First-principles data

crystal  space group  theory  average volume per atom [Å³ per atom]  measured
orthorhombic CuPd2  Immm  DFT-r2SCAN  13.9  -
tetragonal Ge2Li2Pt  I41/amd  DFT-r2SCAN  15.9  -
Hf2S3  C2/m  DFT-r2SCAN  19.8  -
tetragonal Al3N2Sc9  P4/mmm  DFT-r2SCAN  18.5  -
monoclinic F6NpTl2  C2/c  DFT-r2SCAN  17.4  -
trigonal Na2O9Sn4  P-3c1  DFT-r2SCAN  12.3  -
monoclinic Cd2MgTe3  Cc  r2SCANh  34.6  -
tetragonal BeCa3N2O  P4/mmm  DFT-HSE06  14.2  -
trigonal CGeTiV  P-3m1  DFT-r2SCAN  12.5  -
triclinic Ba7CaN24W8  P1  DFT-HSE06  16.5  -
Lu8Bi7TaO32  C2  DFT-HSE06  12.5  -
hexagonal Cu5Si (pentacopper silicide)  P-62m  r2SCAN+rVV10  11.4  -
monoclinic Ag2In2S5Zn  Cm  DFT-r2SCAN  23.5  -
SmCoGe  Pnma  DFT-r2SCAN  18.5  -
tetragonal NaAlH4 (sodium aluminium hydride)  I41/a  r2SCAN+rVV10  11.1  volume 11.92 Å³/atom (diffraction)
orthorhombic AgAlMg  Amm2  DFT-r2SCAN  18.1  -
tetragonal Ag2Si2Sm  I4/mmm  DFT-r2SCAN  18.8  volume 18.58 Å³/atom (diffraction)
NiRh3Al4  P4/mmm  DFT-r2SCAN  12.9  -
orthorhombic BiTe3Zr4  Pmmn  r2SCAN+rVV10  25.7  -
orthorhombic GeMnPu  Pmn21  DFT-r2SCAN  20.1  -
cubic Al5CuS8  F-43m  DFT-r2SCAN  17.6  -
Ag8In8Te15Cl  C2  HSEsol  33.1  -
cubic BiNiSe  P213  r2SCAN+rVV10  19.8  -
monoclinic Cu15Ni2Y2  C2/m  DFT-r2SCAN  13.2  -